Simulation summary

formula & symmetry & case & functional & result & expt. \\
\hline
trirutile MgSb$_{2}$O$_{6}$ & - & - & r²SCAN+rVV10 & shear modulus 107 GPa; Young modulus 272 GPa & - \\
Pb$_{3}$CdNb$_{2}$O$_{9}$ & #8 & - & r²SCAN & volume per atom 14.7 A^3/atom & - \\
karrooite (MgTi2O5) & Cmcm & - & r²SCAN & bulk modulus B$_{0}$ 178 GPa & bulk modulus 158 GPa (karrooite (pseudobrookite type), disordered cations, K' fixed at 4, high-pressure X-ray diffraction) \\
SrLa4Pt4 & Pnma & no spin & r²SCAN & volume per atom 26.5 A^3/atom & - \\
ThSc$_{2}$ & #166 & - & r²SCAN & bulk modulus B$_{0}$ 54 GPa & - \\
Cu$_{2}$MgP$_{2}$S$_{6}$ & #146 & - & r²SCAN & volume per atom 20.2 A^3/atom & - \\
Ti6Rh7Ga16 & Fm-3m & - & r²SCAN & total magnetic moment per atom 0.00 μB per atom & - \\
LaRhGa$_{3}$ & #63 & neutral $\mathrm{Va_{Ga}}$ center, gallium-rich environment & r²SCAN & energy of formation 2.05 eV & - \\
PdZn$_{3}$ & #221 & - & r²SCAN & total magnetic moment per atom 0.00 μB per atom & - \\
AgGaSeS & Cc & (221) surface & r²SCAN+rVV10 & specific surface energy 0.57 J/m² & - \\
24R-SiC & #160 & - & HSE & theoretical VBM–CBM gap 2.61 eV & band gap 2.73 eV (24R) \\
Pb$_{5}$Cu$_{10}$Hg$_{3}$Zn$_{2}$S$_{20}$ & #5 & (31-2) face & r²SCAN & specific surface energy 0.33 J/m² & - \\
Ca$_{16}$Sn$_{15}$PO$_{48}$ & #2 & - & r²SCANh & total magnetic moment per atom 0.00 μB per atom & - \\
Sc$_{4}$Bi$_{3}$Se & #166 & - & r²SCAN & formation energy per atom -1.06 eV/atom & - \\
TiTaCu$_{2}$ & #129 & - & r²SCAN & total magnetic moment per atom 0.00 μB per atom & - \\
CuRuO$_{4}$ & #30 & - & r²SCAN & site magnetic moment (max.) 1.03 μB; magnetic polarization J 0.00 T; absolute DOS spin polarization at E$_{F}$ 0.00 % & - \\
Cs$_{3}$MnCl$_{6}$ & #139 & - & r²SCAN+U+rVV10 & formation energy per atom -1.87 eV/atom & - \\
Ta$_{6}$W & #148 & (14-50) face & GGA-PBEsol & specific surface energy 2.73 J/m² & - \\
BiSc$_{3}$S$_{6}$ & #11 & (20-1) face & r²SCAN & r2SCAN molecular adsorption energy of H$_{2}$ -0.13 eV & - \\
Au$_{3}$Bi$_{5}$Sb & #157 & - & r²SCAN & bulk modulus B$_{0}$ 46 GPa & - \\
Mg$_{7}$RhMo$_{16}$O$_{32}$ & #121 & - & r²SCAN+U & theoretical VBM–CBM gap 1.62 eV & - \\
CuGeAsTe & R3m & - & r²SCAN & formation energy per atom -0.06 eV/atom & - \\
YRuO$_{4}$ & #7 & - & r²SCAN & shear modulus 64 GPa; Young modulus 169 GPa & - \\
Y5Ir3 & P63/mcm & - & r²SCAN & total magnetic moment per atom 0.00 μB per atom & - \\
DyPd7Au4 & P-1 & (001) surface & RPBE & specific surface energy 0.68 J/m² & - \\
Th$_{6}$MnTl$_{2}$ & #189 & - & r²SCAN & bulk modulus B$_{0}$ 60 GPa & - \\
Ag$_{8}$BiGa$_{7}$Te$_{8}$S$_{8}$ & #1 & - & HSEsol & formation energy per atom -0.43 eV/atom & - \\
WRu$_{2}$Be & #225 & - & r²SCAN & volume per atom 13.1 A^3/atom & - \\
Fe6Ga2Al & C2/m & (10-1) surface & r²SCAN & specific surface energy 1.87 J/m² & - \\
YCoSi$_{2}$ & #63 & (061) face, nonmagnetic calculation & r²SCAN & work function Φ 3.96 eV & - \\
BiInSe$_{3}$ & #160 & - & HSE & theoretical VBM–CBM gap 1.22 eV & BiInSe3 (alloy, R-3m): band gap 0.85 eV (film, optical) \\
AcTe & #225 & (100) face & r²SCAN+rVV10 & specific surface energy 0.54 J/m² & - \\